First-principles data

Crystal & Space group & System & Method & Remark & Result & experiment \\
\hline
tetragonal Al$_2$Ge & P4/nmm & - & r2SCAN & - & volume 17.2 Å³/atom & - \\
orthorhombic Ga$_2$Si & Pmma & - & r2SCAN & - & magnetic moment 0.00 μB/atom & - \\
cubic YHf$_3$N$_3$ & I4$_1$32 & - & r2SCAN & - & volume 14.1 Å³/atom & - \\
orthorhombic ScSbO$_4$ & Cmmm & - & r2SCAN & - & shear modulus 100 GPa; Young's modulus 256 GPa & - \\
triclinic Gd$_2$PdAuSe$_5$ & P$\bar{1}$ & - & r2SCAN+rVV10 & - & formation energy -1.27 eV/atom & - \\
TiW2O6 & P21/c & - & r2SCAN+U & - & formation energy -2.42 eV/atom & - \\
tetragonal Fe$_2$VO$_4$F & I4$_1$/amd & - & r2SCAN+U & - & largest atomic moment 3.45 μB; magnetisation 0.00 T; lead of parallel spins over the best other order -17 meV per magnetic atom & - \\
cubic Ba$_3$PbPo$_3$Te & Pm$\bar{3}$m & - & r2SCAN+rVV10 & - & magnetic moment 0.00 μB/atom & - \\
tetragonal Cu$_6$NiAl$_7$Te$_{14}$ & P$\bar{4}$m2 & - & r2SCAN & the magnetic order is undecided & largest atomic moment 0.81 μB; magnetisation 0.02 T; size of the spin polarisation at Fermi level 100 %; lead of parallel spins over the best other order 1 meV per magnetic atom & - \\
trigonal Lu$_6$MnCo$_9$Si$_2$ & P$\bar{3}$m1 & - & r2SCAN & - & bulk modulus 130 GPa & - \\
orthorhombic LiFe$_2$NbO$_6$ & Pbcn & - & a learned potential, on a structure that the potential relaxed and DFT didn't & - & volume by a learned potential, on a structure that it relaxed and DFT didn't 11.07 Å³ per atom; formation energy by a learned potential, on a structure that it relaxed and DFT didn't -2.201 eV per atom; energy above rivals by a learned potential, on a structure that it relaxed and DFT didn't 75 meV per atom & - \\
cubic Laves phase ScIr$_2$ & - & - & r2SCAN & - & formation energy -0.81 eV/atom & formation enthalpy -198.9 kJ/mol (powder, direct synthesis calorimetry) \\
triclinic Ta$_4$Si & P$\bar{1}$ & - & r2SCAN & - & formation energy -0.33 eV/atom & - \\
rhombohedral Ti$_4$Mn$_3$Al & R$\bar{3}$m & - & r2SCAN & - & density 5.13 g/cm³; cohesive energy 4.15 eV/atom; states at Fermi level 1.014 per eV per atom & - \\
orthorhombic Na$_2$Se$_2$O$_7$ & Pnma & - & derived from DFT (r2SCAN) & - & band gap of the r2SCAN run from which G0W0 starts 4.13 eV & - \\
In2VTe4 & P-3m1 & start: r²SCAN & spin-polarised G0W0@r2SCAN (with r2SCAN+U's spin-orbit coupling added) & - & band gap by G0W0 from r2SCAN with spin-orbit coupling 0.52 eV; splitting of the conduction edge between the spins by G0W0 from r2SCAN with spin-orbit coupling 0.00 eV; margin from the conduction edge up to the lowest empty d level by G0W0 from r2SCAN with spin-orbit coupling 2.00 eV & - \\
monoclinic La$_3$ScGe$_3$ & C2 & - & r2SCAN & - & theoretical band gap 0.00 eV & - \\
cubic CsBPO$_4$F & P2$_1$3 & - & HSEsol & - & volume 14.2 Å³/atom & - \\
triclinic Na$_3$SrCrW$_2$ReO$_{12}$ & P1 & - & r2SCAN+U & - & formation energy -2.32 eV/atom & - \\
BaZrSnO5 & Imm2 & - & r2SCAN & - & magnetic moment 0.00 μB/atom & - \\
orthorhombic Cu$_5$Si$_2$ & Ibam & - & r2SCAN & - & formation energy -0.04 eV/atom & - \\
Li2FeCuAs2 & R3m & - & r2SCAN & - & volume 16.0 Å³/atom & - \\
trigonal LiAg$_2$F$_6$ & P3 & - & r2SCAN & the magnetic order is undecided & largest atomic moment 0.94 μB; magnetisation 0.03 T & - \\
triclinic Ga$_3$Se$_4$ & P$\bar{1}$ & - & r2SCAN+rVV10 & - & volume 24.8 Å³/atom & - \\